rVV10 run on TlGaSSe (C2/m) finished: shear modulus (Hill average) = 11.40 GPa, Young's modulus (Hill average) = 29.79 GPa, Poisson's ratio (Hill average) = 0.307
HSE12 run on IrPd intermetallic (P-6m2) (remark: without LO-TO splitting) finished: top optical phonon = 195 cm-1
GGA-PBEsol run on MgZn7S6O2 (P3m1) finished: volume = 17.3 Å³/atom
PET-OMat-S (machine-learned potential) run on beta-WB, under uniaxial strain of -1.2% in the [010] direction finished: volume = 10.5 Å³/atom; vs measured: unstrained WB (I41/amd): volume = 10.27 Å³/atom (diffraction)
G0W0+BSE run on ZrO2 (zirconium oxide) (P4_2/nmc) finished: binding energy of the lowest direct exciton = 0.370 eV, energy of the lowest bright exciton = 5.410 eV, refractive index at 589 nm with excitons = 2.344; vs measured: ZrO2 (tetragonal, P42/nmc): refractive index = 2.05 (film, visible region, approximate)
GGA-PBEsol run on Cs2Au2HfSe3S (P1) finished: lowest optical phonon at the zone centre (negative if imaginary) = 26.89 cm⁻¹
r²SCAN run on Al3GaP2As2 (Amm2), under uniaxial strain of +1.6% in the [100] direction finished: calculated band gap = 1.60 eV
DFT-LDA run on LuSc3O6 (lutetium scandium oxide) (R-3) finished: mean electron mass = 1.29 m_e
HSE12s+SOC run on Ta6O (C2/m), -1.2% biaxial strain in the (001) plane finished: volume = 16.0 Å³/atom
HSE run on CuAgB2S4 (I-4) (remark: without LO-TO splitting) finished: top optical phonon = 678 cm-1
HSE run on Cd2PbHgSTe3 (Pm) finished: calculated band gap = 0.87 eV
DFT-LDA run on MgAg2GeS4 (I-4) finished: hole mass (harmonic mean over directions) = 0.516 m_e
HISS run on MnAl2Te4 (I-42m), +1.12% shear strain between [001] and [110] finished: largest spin moment on one atom = 4.672 μB, energy relative to the unstrained cell = 0.233 meV/atom, shear stress = 0.209 GPa
r²SCAN run on Cs2Au2Te5Se (C2) finished: volume = 38.9 Å³/atom
PET-OMat-S (machine-learned potential) run on Zr8AlGa intermetallic (P4/m) finished: energy of formation = -0.20 eV/atom
r²SCAN run on Mn2Co3Al intermetallic (Cmmm), (100) biaxial strain, ε_∥ = +2.25%, ε_⊥ = 0 finished: mean distance to the nearest neighbour = 2.473 Å, shortest distance from Al to its first shell of neighbours = 2.473 Å, longest distance from Al to its first shell of neighbours = 2.919 Å
GGA-PBEsol run on MgAg2Al2 intermetallic (C2/m), (001) plane strained biaxially by +1.2% (remark: without LO-TO splitting) finished: top optical phonon = 327 cm-1
GW (G0W0@r2SCAN) run on Ca2In3GaTe8 (Pm), +2.4% biaxial strain in the (010) plane finished: calculated smallest direct gap = 1.975 eV
DFT-LDA run on In3Al2Sb5 (I-4m2) (remark: doubtful: the gap is so narrow that the bands may be crossed or inverted) finished: calculated smallest direct gap = 0.142 eV
SG4 run on Ba2Al4Si3As (P-4m2) finished: lowest optical phonon at the zone centre (negative if imaginary) = 60.85 cm⁻¹
GGA-PBEsol run on YHf2NbO8 (yttrium hafnium niobium oxide) (I-4) (remark: without LO-TO splitting) finished: top optical phonon = 774 cm-1
WC run on Ta2WTi2 (I4mm) finished: density of states within about 0.2 eV of the Fermi level = 1.730 states/eV per atom
GGA-PBEsol run on CsRbNa2ZrTiO6 (Amm2) finished: energy of formation = -2.50 eV/atom
HSE run on Cs2K2Mg4SbAs3 (I4mm), (001) biaxial strain, ε_∥ = +1.5%, ε_⊥ = 0 finished: calculated smallest direct gap = 1.601 eV, energy relative to the unstrained cell = 2.748 meV/atom, mean in-plane stress, positive in tension = 0.915 GPa
vdW-DF run on LaSc2InN4 (lanthanum scandium indium nitride) (I4/mmm), using the YSc2InN4 cell parameters finished: density of states within about 0.2 eV of the Fermi level = 0.188 states/eV per atom
GGA-PBEsol run on Ge5Sn (P21) finished: density = 6.112 g/cm³, mean distance to the nearest neighbour = 2.520 Å, lattice constant a = 6.037 Å, lattice constant b = 7.104 Å, lattice constant c = 6.105 Å, β of the conventional cell = 90.43 °
HSE run on TlRhF6 (thallium rhodium fluoride) (R-3) (remark: doubtful) finished: hole mass (harmonic mean over directions) = 4.381 m_e
GGA-PBEsol run on CuPt-ordered InGaP2, (10-10) plane strained biaxially by +1% finished: energy relative to the unstrained cell = 1.835 meV/atom, mean in-plane stress, positive in tension = 1.437 GPa
SevenNet-l3i5 (machine-learned potential) run on Mo2Ru3Ni (P-6m2), +6.75% shear strain between [11-20] and [1-100] finished: energy relative to the unstrained cell = 7.297 meV/atom, shear stress = 2.448 GPa
GGA-PBEsol run on In5C3N (P6_3mc) finished: lowest optical phonon at the zone centre (negative if imaginary) = 31.42 cm⁻¹
rev-vdW-DF2 run on Pb3SeTe2 (Immm), using the Ba3SeTe2 cell parameters finished: lowest optical phonon at the zone centre (negative if imaginary) = -73.60 cm⁻¹
PBEsol+DMFT run on TiCuZn intermetallic (P4mm), using the TiRhZn cell parameters finished: largest lasting moment of a d shell in the paramagnet = 0.503 μB, largest instantaneous moment of a d shell = 1.772 μB, mass enhancement of the quasiparticles = 1.447